At the GLLB-SC level, a (10-10) film of ZnTe (about 11 Å thick, with Se for the outermost Te) shows a calculated smallest direct gap of 2.336 eV.
According to DFT (r2SCAN), ZrHf₃Ba₄S₁₂ (P1̄) has an energy of mixing from BaZrS3 and BaHfS3 in the Pnma structure of -0.011 meV/atom.
According to PET-OMat-S (machine-learned potential), ZnNi3O4 (Pm-3m) (remark: not the ground state) has a bulk modulus of 189 GPa.
At the DFT-PBEsol level, the (010) surface of Ni2GeSi (Pmc21) (17.3 Å film) shows a work function of 4.41 eV.
At the DFT-PBEsol level, Sn₂Sb₂SeTe₄(010) surface (Cm) (9.1 Å film) shows a mean distance to the nearest neighbour of 2.861 Å, a distance between the film's outermost nuclei of 6.624 Å and a shortest distance between two atoms of 2.673 Å.
According to hybrid DFT (HSE06), Sn₃S₂Se (P3̄m1) (remark: doubtful: the k-points may have missed a band edge, or a crossing of bands) has a calculated widest gap near the Fermi level of 0.227 eV and a calculated gap between filled and empty levels of 0.227 eV.
At the HSE06@PBE level, zinc blende InP shows a calculated band gap of 1.08 eV. When it is measured, the band gap is 1.35 eV (cubic (-43m)).
At the DFT-PBE level, the (11-20) surface of CoFe (R-3m) (7.6 Å film) shows a net moment of 2.16 μB/atom.
According to DFT-PBE, orthorhombic WP(100) surface (14.2 Å film) has a surface energy of 2.24 J/m2.
According to DFT-PBE, fcc Ag(111) surface (7.2 Å film) (remark: doubtful: the differences between the cells may be largely numerical noise or rounding) has a density of states within about 0.2 eV of the Fermi level of 0.306 states/eV per atom.
According to DFT (LDA), a neutral Ni interstitial in RuNi3Si8 (Cmmm) (24-atom cell) has a density of states within about 0.4 eV of the Fermi level of 0.285 states/eV per atom.
At the PBE+D3(BJ) level, a free-standing 2D crystal of epsilon-GaSe (4 layers) shows an ionization energy of 5.19 eV. Experimentally, GaSe (P-6m2) has an ionisation energy of 5.4 eV (ultraviolet photoemission in ultrahigh vacuum).